Simulation summary

[DFT-LDA] zinc-blende BeS [F-43m], Ge substituting for S, 1 in 27: net spin magnetic moment per cell = 1.914 μ_B, maximum local spin moment = 0.286 μ_B
[GGA-PBEsol] PbFCl-type HoSF (remark: doubtful: the gap is so narrow that the bands may be crossed or inverted): calculated band gap = 0.08 eV
[GGA-PBEsol] Zr3O [R-3c], Se substituting for O, 1 in 8: DOS within ~0.4 eV of E_F = 0.663 states/eV per atom
[HSE] Fe7Ir [I4/mmm], (100) surface plane, 6.0 Å film (remark: doubtful: it includes the strain energy of another functional's geometry): E_surf = 2.25 J/m2
[r²SCAN] CsPbCO3F [P-6m2]: a = 5.414 Å, unit-cell edge length c = 4.985 Å [experiment: a = 5.393, c = 5.116 Å (single crystal, 213 K, single-crystal X-ray diffraction)]
[HISS] Sc2Zr3Zn2 [R3m], Zr_Sc× center (6-fold site), 28-atom cell: DOS within ~0.4 eV of E_F = 0.484 states/eV per atom
[r²SCAN] Zr6N2O [Pnnm], V_N× center, 36-atom cell: mean radial shift ⟨Δr⟩ of the defect's first neighbours (negative if inward) = 0.072 Å, largest displacement of a host atom = 0.087 Å
[MACE-MPA-0 (machine-learned potential)] NaLiMgCoF6 [R3]: c44 = 36.13 GPa, Γ-point frequency of the computational cell's topmost phonon branch = 465.2 cm⁻¹, alloy formation enthalpy from the R3 parent compounds Li2MgCoF6 and Na2MgCoF6 = 12.54 meV atom⁻¹, VRH Poisson's ratio = 0.274, speed of sound (longitudinal, polycrystalline) = 5.894 km s⁻¹, shear sound speed (polycrystalline) = 3.290 km s⁻¹
[SevenNet-0 (machine-learned potential)] Sc6IrRh3Sn2 [I4mm]: K_0 = 119 GPa
[PBEsol+DMFT] α-Sr2VO4 [I4/mmm]: largest paramagnetic-state d-shell local moment at long times = 0.694 μ_B, maximum instantaneous local moment of a d shell = 1.575 μ_B
[rev-vdW-DF2] Mo3S3Se2Te [P3m1], Sb substituting for Te, 1 in 4: calculated ε(lowest unoccupied) − ε(highest occupied) = 0.000 eV
[HSE06+D3(BJ)] Pt5S3Se5Te2 [P3m1], O_S center (site 3 of 3), 1 in 9 (remark: doubtful: it includes the strain energy of another functional's geometry): substitution energy = 1.29 eV
[HSE] CsNiI3 [P63/mmc], (10-10) surface, 20.5 Å film (remark: not the ground state): ionisation energy = 5.50 eV
[HSE12s] BaSF [C2/m], (100) surface plane, 8.8 Å film: calculated band gap = 2.75 eV [experiment: bulk BaSF (C2/m): band gap = 2.7 eV (optical reflectance)]
[HSE06+D3(BJ)] Zr4S2Se5Te [P3m1], O substituting for S (site 1 of 2), 1 in 6: substitution energy = -1.80 eV
[rVV10] LiRhSe2 [P-3m1], neutral Ar interstitial, 36-atom cell: median ħω of optical transitions = 1.624 eV